Crystal, Symmetry, System, Functional, Remark, Result, experiment
BiMn2SbO6, R3, spin polarization neglected, PBEsol+U, -, calculated bandgap energy 0.00 eV, -
hexagonal NiTe, -, -, MACE-MPA-0 (machine-learned potential), without LO-TO splitting, maximum zone-center phonon frequency (no LO-TO splitting) 195 1/cm, -
InTe, -, "isolated sheet, at the lattice parameters of InSe", HSEsol, -, calculated lowest direct band-gap energy E_dir 2.538 eV, -
chalcopyrite CuGaTe2, -, "+1.6% equibiaxial strain in (001), other strain components zero", PBE0, -, calculated lowest direct band-gap energy E_dir 1.579 eV, "unstrained CuGaTe2 (chalcopyrite, I-42d): band gap = 1.23 eV"
AlB5N6, Amm2, at 1.5 GPa, rev-vdW-DF2, -, d_max from N to its first coordination shell 1.538 angstrom; volumetric strain -3.932 %, -
ZrSi2NbN4, Cmmm, -, PET-MAD-S 1.6 (machine-learned potential), -, min. optical phonon freq. at Γ (imag. as negative) -453.4 1/cm, -
LaYNb2O8, I-4, -, AM05, doubtful, electron effective mass 3.25 mₑ, -
Cu2Ti3TeP6O24, R3, -, DFT-r2SCAN, -, lattice parameter a 8.662 angstrom; length of lattice vector c 21.15 angstrom; volumetric mass density 3.509 g/cm³; mean NN distance 1.620 angstrom; shortest Cu–neighbor distance in the first coordination shell 2.207 angstrom; d_max from Cu to its first coordination shell 2.370 angstrom, -
Ba2ZnTeO6, Fm-3m, -1% (001) biaxial strain, DFT-PBEsol, -, calculated bandgap energy 0.70 eV, "unstrained Ba2ZnTeO6 (12-layer polytype, R-3m): band gap = 3.52 eV (powder, UV-visible absorption)"
GaAlAsSb, R3m, +2% (0001) biaxial strain, DFT-PBE, "doubtful: the k-mesh, or the interpolation on it, may be too coarse; without LO-TO splitting", maximum zone-center phonon frequency (no LO-TO splitting) 333 1/cm, -
Be7Dy3Mn2, R-3m, -, DFT-PBE, -, mean atomic volume 14.0 A^3/atom, -
HfSnSe4, P4/mmm, -, PET-MAD-S 1.6 (machine-learned potential), -, mean atomic volume 24.7 A^3/atom, -
AgCoAl, I4mm, +3% (001) biaxial strain, DFT-PBEsol, -, DOS within ~0.2 eV of E_F 0.495 states/eV per atom; strain energy per atom 11.43 meV atom⁻¹; half-trace of the in-plane stress tensor (compression negative) 4.484 GPa, -
PbSe, Cmcm, +2.4% axial strain along [100] at fixed cross-section, DFT (LDA), without LO-TO splitting, maximum zone-center phonon frequency (no LO-TO splitting) 146 1/cm, -
In4TeSeS2, Pm, -, DFT (LDA), -, harmonic mean of the directional hole effective masses 0.345 mₑ, -
ZrCl4, P2/c, +3.6% shear strain between [001] and [010], PBE+D3(BJ), doubtful, electron effective mass 3.06 mₑ, -
2H-AlN, -, -, DFT-PBEsol, -, lattice parameter a 3.115 angstrom; length of lattice vector c 4.989 angstrom; volumetric mass density 3.248 g/cm³; mean NN distance 1.893 angstrom; shortest N–neighbor distance in the first coordination shell 1.893 angstrom; d_max from N to its first coordination shell 1.905 angstrom, "a = 3.111, c = 4.979 Å (wurtzite), density = 3.26 g/cm³ (hexagonal, theoretical)"
AuCu3-type ScIn3, Pm-3m, -, rSCAN, doubtful, Fermi velocity averaged over the Fermi surface 6.024 10⁵ m/s, -
trigonal Se, -, -, DFT-HSE06, -, calculated lowest direct band-gap energy E_dir 1.809 eV, smallest direct gap = 1.95 eV (at an unstated temperature)
Mg2GaAl3O8, C2/m, -, DFT-PBE, -, heat of formation -2.73 eV/atom, -
CaVAsO6, Cm, -0.5% biaxial strain in the (001) plane, PET-OMAD-S (machine-learned potential), -, mean atomic volume 14.5 A^3/atom, -
Li2TaNbO6, R3, pressurized to 3 GPa, DFT-PBEsol, -, lattice parameter a 5.094 angstrom; length of lattice vector c 13.71 angstrom; volumetric mass density 6.203 g/cm³; mean NN distance 1.922 angstrom; shortest Ta–neighbor distance in the first coordination shell 1.905 angstrom; d_max from Ta to its first coordination shell 2.070 angstrom, -
NiBr2, -, isolated sheet, DFT-HSE06, -, valence band maximum below the vacuum level 7.18 eV, -
MoIr, R-3m, -, MACE-MPA-0 (machine-learned potential), -, compression modulus 300 GPa, -
alpha-LiAlO2, -, -1.5% uniaxial deformation along [0001], PET-OMat-S+D3(BJ) (machine-learned potential), -, strain energy per atom 1.607 meV atom⁻¹; axial stress under uniaxial loading (tensile positive) -4.346 GPa, -
IrNi3Si8, P4/mmm, -, MACE-MPA-0 (machine-learned potential), -, compression modulus 169 GPa, -
SnGe7, P3m1, -, DFT-PBE, -, lattice parameter a 4.147 angstrom; length of lattice vector c 13.64 angstrom; volumetric mass density 5.125 g/cm³; mean NN distance 2.522 angstrom, -
Ga2AlPAs2, P3m1, -, DFT-PBE, -, heat of formation -0.42 eV/atom, -
hexagonal MnSb, -, -1% (0001) biaxial strain, SevenNet-0 (machine-learned potential), -, mean atomic volume 20.0 A^3/atom, unstrained MnSb (P63/mmc): volume = 21.42 Å³/atom (diffraction)
NaAgAl2S4, C2/m, at 1 GPa, HSE06@PBE, -, calculated lowest direct band-gap energy E_dir 3.366 eV, -
BN, P-6m2, +0.5% uniaxial deformation along [11-20], GFN1-xTB (tight binding), -, min. optical phonon freq. at Γ (imag. as negative) 11.39 1/cm, -
TaTi2Se6, C2/m, -, r2SCAN+rVV10, -, heat of formation -1.18 eV/atom, -